- HfSnSi2O8 in P2, #3: PET-OMAD-S (machine-learned potential) mean atomic volume 11.0 Å³/atom
- Cs2HfCl6 in Fm-3m: PBE mean atomic volume 34.4 Å³/atom
- InGaN2 in P3m1, +4.5% biaxial strain in the (0001) plane: PBEsol mean atomic volume 14.2 Å³/atom
- M'-type LuTaO4, +0.5% uniaxial strain along [010]: r2SCAN mean atomic volume 12.0 Å³/atom; vs measured: unstrained LuTaO4 (P2/c): volume = 11.92 Å³/atom (diffraction)
- Zr2HfSiO8 in I-4, #82: PBE mean atomic volume 10.9 Å³/atom
- ordered Ga0.5Al0.5N in R-3m, #166, at 12 GPa: PBEsol mean atomic volume 8.5 Å³/atom
- Al3P2As in P3m1, #156, -2.4% biaxial strain in the (0001) plane: MACE-MPA-0 (machine-learned potential) mean atomic volume 20.8 Å³/atom
- ordered In0.8Ga0.2Sb in Imm2, #44: r2SCAN mean atomic volume 33.9 Å³/atom
- PbSnPSb in R3m, #160: revPBE+D3(BJ) mean atomic volume 35.6 Å³/atom
- Ge9C in Imm2, #44: PBEsol mean atomic volume 20.4 Å³/atom
- Ir2Cu3Al3 in P-6m2, #187, at 4 GPa: MACE-MPA-0 (machine-learned potential) mean atomic volume 14.4 Å³/atom
- Cs2Au2I3Cl3 in Fmm2, #42, -1.2% uniaxial strain along [001]: PET-OMAD-S+D3(BJ) (machine-learned potential) mean atomic volume 32.0 Å³/atom
- AlBP2 in P-6m2, #187: r2SCAN+D3(BJ) mean atomic volume 20.8 Å³/atom
- TaNbO5 in P2/m, #10, -2.25% uniaxial strain along [010]: SevenNet-l3i5 (machine-learned potential) mean atomic volume 17.6 Å³/atom
- Sc3LaC in Pm-3m, #221: LDA mean atomic volume 19.7 Å³/atom
- SrTaNO2 in C2/m: PBEsol mean atomic volume 13.0 Å³/atom